First-principles data

## Ag2Cl6KP (space group #146), +3% (0001) biaxial strain
HSE06 results
calculated electronic band gap: 3.91 eV

## tin dioxide (SnO2) (space group #227), uniaxial [110] strain of -3.6%
HSE06 results
calculated electronic band gap: 3.67 eV
measured: unstrained SnO2 (P42/mnm): band gap 3.3 eV (powder, diffuse-reflectance absorption edge)

## MgAu2SiSe4 (space group I-42m)
HSE06 results
calculated electronic band gap: 0.86 eV

## HSScSe (space group #36), +3% (010) biaxial strain
r²SCAN+D3(BJ) results
calculated electronic band gap: 1.42 eV

## BeCd3SeTe3 (space group #38)
r²SCAN results
calculated electronic band gap: 1.36 eV

## TlVF8 (space group Amm2)
BEEF-vdW results
calculated electronic band gap: 1.82 eV

## Cl3CoIMn (space group #1)
HSE06 results
remark: not the ground state
calculated electronic band gap: 3.42 eV

## gallium(III) sulfide (Ga2S3) (space group #166), under 3 GPa pressure
LDA results
calculated electronic band gap: 0.00 eV
measured: Ga2S3 (Cc) at ambient pressure: band gap 2.8 eV

## ferruccite (sodium tetrafluoroborate) (space group #63), uniaxial [001] strain of +2.4%
HSE06@PBE results
calculated electronic band gap: 10.25 eV

## Cu2O4Y (space group #88), +3% (001) biaxial strain
r²SCAN results
calculated electronic band gap: 0.00 eV

## Ag2CaSSe3Ti (space group #1)
HSE06 results
calculated electronic band gap: 1.28 eV

## N5Sc4Zr (space group #87), +1% (100) biaxial strain
MS0 results
calculated electronic band gap: 0.00 eV

## MgPb2Te4Zn (space group #25)
B3LYP results
calculated electronic band gap: 1.55 eV

## KAgF2 (space group Pmma)
PBEsol+D3 results
calculated electronic band gap: 0.85 eV

## CoGe2NiSi2 (space group #160), under 7.5 GPa pressure
WC results
calculated electronic band gap: 0.00 eV

## Br4Na2Zn (space group #65), +2% biaxial strain parallel to (001), zero out-of-plane strain
HSE06 results
calculated electronic band gap: 4.44 eV

## GePdS (space group #29), +0.75% (010) biaxial strain
HSE06 results
calculated electronic band gap: 0.48 eV

## L10 NiPt (space group #123)
WC results
calculated electronic band gap: 0.00 eV
measured: Pt0.5Ni0.5 (alloy, disordered fcc, Fm-3m): band gap 0 eV (a metal, no gap)

## AlGaNAs (space group Pmm2), Pmm2 order with 44% unlike pairs
HSE06 results
calculated electronic band gap: 0.00 eV

## Br2I4In2Zr (space group #12)
r²SCAN results
calculated electronic band gap: 1.85 eV

## Ir5Ni3 (space group I-4m2), -2.4% biaxial strain in the (001) plane
r²SCAN results
calculated electronic band gap: 0.00 eV

## S2Se4TaW2 (space group #156)
HSE06 results
calculated electronic band gap: 0.00 eV

## S4Se2V2W (space group #187), cell parameters taken from WTa2S4Se2
HSE06+D3(BJ) results
calculated electronic band gap: 0.00 eV

## bismuth disulfide (BiS2) (space group #12)
r²SCAN0 results
calculated electronic band gap: 2.55 eV
measured: band gap 1.1 eV (monoclinic high-pressure phase, powder, UV-Vis-NIR spectroscopy)